[r²SCAN] Ba1 Ge1 Ni2 (P6_3/mmc): rigidity modulus = 29 GPa, Young's modulus of elasticity = 76 GPa
[HSE] LiCdTiNbO6 (Pc): E_f = -2.48 eV/atom
[r²SCAN] Al1 As4 Li1 Si2 (I-4): computed E_g (direct) = 1.45 eV
[r²SCAN] cubic Ag3PO4 (remark: without LO-TO splitting): highest phonon wavenumber at q = 0 (without LO–TO splitting) = 979 cm^-1
[a learned potential, quasi-harmonic to first order, on a structure that the potential relaxed and DFT didn't] Co1 Hf1 Ta1 (Fmmm): MLIP-predicted CLTE at room temperature, averaged over the three axes = 8.1 ×10⁻⁶ K⁻¹, average Grüneisen parameter at room temperature from a machine-learning potential = 1.71, (∂P/∂T)_V at room temperature from a machine-learned interatomic potential = 4.12 MPa/K, MLIP-predicted coefficient of thermal expansion α_a at room temperature = 1.8 ×10⁻⁶ K⁻¹, MLIP-predicted axial thermal expansion coefficient α_b at room temperature = 25.8 ×10⁻⁶ K⁻¹, MLIP-predicted c-axis CTE at room temperature = -3.3 ×10⁻⁶ K⁻¹
[HSE] Li1 O2 Sb1 (Pbcn): computed E_g (direct) = 4.41 eV
[r2SCAN+rVV10] CuAu3Ga2Al2Te8 (P-4): crystal density = 6.71 g/cm³, atomization energy per atom = 3.36 eV/atom
[r2SCAN+rVV10] Sb4 Te3 (P-3m1): magnetization M = 0.00 μB/atom
[HSEsol] Hg1 O3 V1 (P-1): cell volume per atom = 15.2 A^3/atom
[r²SCAN] As1 Pd5 Sc1 (P4/mmm): r2SCAN resistivity of a square wire of width 8 nm at room temperature = 48.0 μΩ cm
[r²SCAN] anti-ThCr2Si2-type La2BiO2: cell volume per atom = 23.7 A^3/atom
[r²SCAN] Al1 Cu2 In1 S1 Se3 (P1): lattice thermal conductivity κ_a at room temperature from r2SCAN BTE calculations = 5.08 W m-1 K-1, lattice contribution to the thermal conductivity along b at room temperature (Boltzmann transport, r2SCAN meta-GGA) = 4.92 W m-1 K-1, c-axis lattice thermal conductivity at room temperature from the Boltzmann transport equation with r2SCAN = 5.15 W m-1 K-1, Λ_50 at room temperature (phonon BTE, r2SCAN) = 185.5 nm, average LTC at room temperature excluding isotope scattering, from r2SCAN Boltzmann transport calculations = 4.99 W m-1 K-1, four-phonon contribution to the total scattering rate of heat-carrying phonons at room temperature (BTE, r2SCAN) = 14.0 %
[r2SCAN+rVV10] Pb3Sn (Pm-3m): magnetization M = 0.00 μB/atom
[r²SCAN] Pt3 Zr5 (P6_3/mcm): cell volume per atom = 19.9 A^3/atom
[r²SCAN] N2 W3 (R-3m), (10-17)-oriented surface: E_vac − E_F = 4.32 eV
[HSE06+D3] baddeleyite-type TiO2 (P2_1/c): computed E_g (direct) = 3.93 eV, crystal density = 4.74 g/cm³, E_hull (compound itself excluded from the hull) = 24 meV/atom [measured: density 4.72 g/cm³ (akaogiite); TiO2 (anatase, I41/amd): smallest direct gap 3.5 eV]
[r²SCAN] Hf3 O8 Zr1 (P-42m): crystal density = 9.37 g/cm³, E_hull (compound itself excluded from the hull) = 43 meV/atom, atomization energy per atom = 7.70 eV/atom
[r²SCAN] Fe3 Ni1 (Fm-3m): crystal density = 8.10 g/cm³, E_hull (compound itself excluded from the hull) = 27 meV/atom, atomization energy per atom = 4.70 eV/atom, N(E_F) = 0.69 per eV per atom
[r2SCAN+U] Al1 O4 W1 (P-1): computed E_g (direct) = 1.62 eV
[r²SCAN] LaYB4C4 (P4/mbm): rigidity modulus = 123 GPa, Young's modulus of elasticity = 300 GPa
[r²SCAN] C2 N1 Ta1 W2 (Amm2): B_0 = 387 GPa
[HSEsol] O3 W1 (P3): cell volume per atom = 13.6 A^3/atom [measured: O3 W1 (P21/c): volume 13.24 Å³/atom (diffraction)]
[r2SCAN+rVV10] Zn3Ga4Hf8N8S2Cl4 (P-3): magnetization M = 0.00 μB/atom
[HSE06+D3] Ga(IO3)3 (P63): cell volume per atom = 14.2 A^3/atom [measured: volume 14.56 Å³/atom (290 K, diffraction)]